Calculated properties

- BiSbI6, sheet: PBEsol (remark: without LO-TO splitting) highest zone-center phonon frequency 167 cm⁻¹
- AgCuNiIn (F-43m): PET-OMat-S (machine-learned potential) (remark: without LO-TO splitting) highest zone-center phonon frequency 179 cm⁻¹
- ordered PbSe₀.₅Te₀.₅ (R3̄m), at 2 GPa: AM05 (remark: without LO-TO splitting) highest zone-center phonon frequency 131 cm⁻¹
- CuScTe₂ (P3m1): PET-OMat-S+D3(BJ) (machine-learned potential) (remark: without LO-TO splitting) highest zone-center phonon frequency 236 cm⁻¹
- CdGeCS (Pmm2), on the lattice of ZnGeCS: PET-MAD-S 1.6 (machine-learned potential) (remark: without LO-TO splitting) highest zone-center phonon frequency 829 cm⁻¹
- InCu₂Ag (F4̄3m): PET-OMat-S (machine-learned potential) (remark: without LO-TO splitting) highest zone-center phonon frequency 164 cm⁻¹
- L10 PtFe, -0.5% biaxial strain in the (001) plane: LDA (remark: without LO-TO splitting) highest zone-center phonon frequency 241 cm⁻¹
- ordered MnSe₀.₅Te₀.₅ (P4̄m2): PET-OMat-S (machine-learned potential) (remark: not the ground state; without LO-TO splitting) highest zone-center phonon frequency 192 cm⁻¹
- Mo₃Ta₅ (R32): EAM (force field) (remark: without LO-TO splitting) highest zone-center phonon frequency 280 cm⁻¹
- Bi₃Sb (R3m), +1.5% biaxial strain in the (0001) plane: PET-OMAD-S (machine-learned potential) (remark: without LO-TO splitting) highest zone-center phonon frequency 122 cm⁻¹
- AlIn₂P₃ (P3̄m1): PBEsol (remark: without LO-TO splitting) highest zone-center phonon frequency 274 cm⁻¹
- wurtzite InP (P63mc): r2SCAN+D3(BJ) (remark: without LO-TO splitting) highest zone-center phonon frequency 340 cm⁻¹ [expt.: InP (zinc blende, F-43m): highest zone-centre phonon 305 cm⁻¹ (single crystal, 300 K, Raman scattering)]
- Al₆La (Pm3̄m): PBEsol (remark: without LO-TO splitting) highest zone-center phonon frequency 587 cm⁻¹
- ZnSi₂O₅ (Cmcm): SevenNet-l3i5 (machine-learned potential) (remark: without LO-TO splitting) highest zone-center phonon frequency 891 cm⁻¹
- Sb₂GaP₂As (Cm): PET-OMat-S (machine-learned potential) (remark: without LO-TO splitting) highest zone-center phonon frequency 351 cm⁻¹
- diamond cubic Si (Fd-3m): GFN1-xTB (tight binding) (remark: without LO-TO splitting) highest zone-center phonon frequency 440 cm⁻¹ [expt.: highest zone-centre phonon 520 cm⁻¹ (Raman scattering)]
- NbCrN (P4/nmm), -1.5% biaxial strain in the (001) plane: PET-MAD-S 1.6 (machine-learned potential) (remark: without LO-TO splitting) highest zone-center phonon frequency 630 cm⁻¹
- ZrSiTe (P4/nmm), +1% biaxial strain in the (100) plane, other dimensions held: r2SCAN+rVV10 (remark: without LO-TO splitting) highest zone-center phonon frequency 339 cm⁻¹
- OsSe₂ (Pnnm): PBE (remark: without LO-TO splitting) highest zone-center phonon frequency 294 cm⁻¹
- ordered Na₀.₅Li₀.₅Se (P6₃/mmc): SevenNet-l3i5 (machine-learned potential) (remark: without LO-TO splitting) highest zone-center phonon frequency 270 cm⁻¹
- orthorhombic tridymite (SiO2) (C2221): PBE (remark: without LO-TO splitting) highest zone-center phonon frequency 1215 cm⁻¹ [expt.: SiO2 (rutile (stishovite), P42/mnm): highest zone-centre phonon 967 cm⁻¹ (Raman scattering)]
- Ta₃ZrSi₈ (Cm): SevenNet-l3i5 (machine-learned potential) (remark: without LO-TO splitting) highest zone-center phonon frequency 419 cm⁻¹
- LiHF₂ (R3̄m): r²SCAN (remark: without LO-TO splitting) highest zone-center phonon frequency 1536 cm⁻¹
- Si3CO8 (P1): MACE-MPA-0 (machine-learned potential) (remark: without LO-TO splitting) highest zone-center phonon frequency 1174 cm⁻¹